First-principles data

formula  space group  theory  volume [Å³ per atom]  observed
rubidium manganese osmium hydride (Rb3Mn2OsH9)  R-3m, no. 166  r2SCAN+rVV10  14.3  -
FeSb2O6  Immm  r2SCAN+U  12.0  -
ordered Ge0.5Si0.5P  R3m, no. 160  r2SCAN  22.2  -
La2GeTe  R-3m, no. 166  r2SCAN+rVV10  32.5  -
LiRuIn2 intermetallic  Fm-3m, no. 225  PBE  17.3  volume 16.69 Å³/atom (diffraction)
cobalt iridium boride (Co21Ir2B6)  Fm-3m, no. 225  r2SCAN  9.8  -
manganese titanium ruthenium oxide (Mn2TiRuO6)  P-1, no. 2  r2SCAN+U  10.9  -
Sc2RuB6  P6/mmm  PBE  9.3  -